Calculated properties

DFT-LDA gives brucite MgH₂O₂ a V/N of 7 Å³ per atom. In experiments on MgH2O2 (P-3m1), the volume is 8.15 Å³/atom (diffraction).

bond-order (force field) predicts that wurtzite cadmium selenide (under biaxial strain of +1.6% in the (11-20) plane) has a lowest optical-branch frequency at the BZ center (negative for an imaginary mode) of 56.27 1/cm.

HSEsol predicts that ordered Sc₀.₅Al₀.₅N in C2/m has a calculated E_gap of 1.8 eV.

rSCAN predicts that Ru₅CuAl₆ in Cmmm (-3.6% [001] uniaxial strain) has a density of states within about 0.4 eV of the Fermi energy of 0.462 states/eV per atom.

PET-OMat-S (machine-learned potential) gives La₂Sb in I4/mmm (under biaxial strain of -2% in the (001) plane) a strain energy E_s of 7.052 meV/atom and an average of the two in-plane principal stresses (tension taken as positive) of -1.744 GPa.

SevenNet-l3i5 (machine-learned potential) predicts that a two-dimensional (2D) nanosheet of molybdenum diselenide (remark: without LO-TO splitting) has an ω_max(Γ) of 338 1/cm.

PET-MAD-S 1.6 (machine-learned potential) predicts that half-Heusler MgCuSb in F-43m has a lowest optical-branch frequency at the BZ center (negative for an imaginary mode) of 165.1 1/cm.

DFT (PBEsol) predicts that MgLu₂Ta in Fm-3m (remark: doubtful: the cell is unstable against strain in DFT) has an elastic stiffness c11 of 43.08 GPa, an elastic stiffness c12 of 80.86 GPa and an elastic stiffness c44 of 49.68 GPa.

DFT (PBEsol) gives rock salt mercuric sulfide (under 6 GPa pressure) a V/N of 19 Å³ per atom. When HgS (F-43m) at ambient pressure is measured, the volume is 25.05 Å³/atom (diffraction).

HSEsol predicts that ordered Hf₀.₂₅Zr₀.₂₅Ti₀.₅O₂ in Pmmm (under biaxial strain of +2% in the (001) plane) has a calculated E_g (direct) of 3.267 eV.

r2SCAN meta-GGA gives akimotoite (magnesium metasilicate) in R-3 (remark: doubtful: it includes the strain energy of another functional's geometry) an E_form of -3.0 eV/atom. As measured, it has a formation enthalpy of -1486.6 kJ/mol (ilmenite, 298 K).

DFT (PBEsol) gives Ba₄Y₂ScInSe₁₀ in Cm a V/N of 29 Å³ per atom.

r2SCAN+D3(BJ) predicts that In2Ga6Te3Se5 in P3m1 has a hole effective mass m_h* harmonically averaged over directions of 0.279 mₑ.

rev-vdW-DF2 gives NbW₂MoS₈ in P3m1 (under 4 GPa pressure) (remark: doubtful) a density of states within about 0.4 eV of the Fermi energy of 0.188 states/eV per atom.

rVV10 gives WZrS2Te2 in P-6m2 a density of states within about 0.2 eV of the Fermi energy of 0.596 states/eV per atom.

LAK predicts that Se in Pbam has a density of states within about 0.2 eV of the Fermi energy of 0.465 states/eV per atom.

r2SCAN meta-GGA predicts that YAl4BN6 in P3m1 (at 6 GPa) has an electron effective mass m* of 2.02 mₑ.

HSE06 hybrid DFT predicts that scandium tantalate in P2₁/c has a calculated E_gap of 4.1 eV.

PBEsol+SOC gives TiTa in Cmmm (-2.4% uniaxial strain along [100]) a density of states within about 0.2 eV of the Fermi energy of 1.720 states/eV per atom and an average electron speed at the Fermi level of 3.397 10⁵ m/s.

DFT (PBE) gives TaWO4 in Cmmm a density of states within about 0.2 eV of the Fermi energy of 0.448 states/eV per atom.

DFT (PBEsol) gives RuCoIrSi₆ in I4mm an E_form of -0.5 eV/atom.

r2SCAN+D3(BJ) predicts that PbP in P4/mmm (remark: doubtful) has an average electron speed at the Fermi level of 11.35 10⁵ m/s.

DFT (PBE) predicts that magnesium metagermanate in I4/mcm (under 2.5 GPa pressure) has a volume strain ε_V of -1.339 %.

DFT (PBEsol) predicts that ordered Sn₀.₂Ge₀.₈S₀.₂Se₀.₈ in C2/m (under biaxial strain of +1% in the (001) plane) has a V/N of 22 Å³ per atom.

EAM (force field) gives CoPt2Fe in P4/mmm a V/N of 13 Å³ per atom.

DFT-LDA predicts that GaInSb2 in P3m1 (+1% biaxial strain in the (0001) plane) has a V/N of 31 Å³ per atom.

MACE-MPA-0 (machine-learned potential) predicts that ordered In₀.₅Ga₀.₅P₀.₇₅Sb₀.₂₅ in Amm2 (remark: without LO-TO splitting) has an ω_max(Γ) of 325 1/cm.

DFT (PBEsol) gives CoPtNi in Imm2 (+1.5% uniaxial strain along [100], other dimensions held) a density of states within about 0.2 eV of the Fermi energy of 0.980 states/eV per atom, an average electron speed at the Fermi level of 3.144 10⁵ m/s, a spin polarization near E_F of -62.27 %, a largest single-site spin moment (m_max) of 1.842 Bohr magnetons, a strain energy E_s of 3.562 meV/atom and a uniaxial stress σ (positive in tension) of 6.311 GPa.

DFT-LDA gives 2H-lead(II) iodide in P-3m1 (under biaxial strain of +3% in the (0001) plane) a V/N of 40 Å³ per atom. When unstrained PbI2 (P-3m1) is measured, the volume is 41.79 Å³/atom (diffraction).

DFT (PBEsol) gives Zn5S4Te in I-4m2 an E_form of -0.7 eV/atom.

GFN1-xTB (tight binding) predicts that AlB₃N₄ in P-6m2 (under 2 GPa pressure) has a V/N of 11 Å³ per atom.

DFT-LDA gives ReSTe in P-6m2 (under 6 GPa pressure) a magnetic moment of 0.0 μB/atom.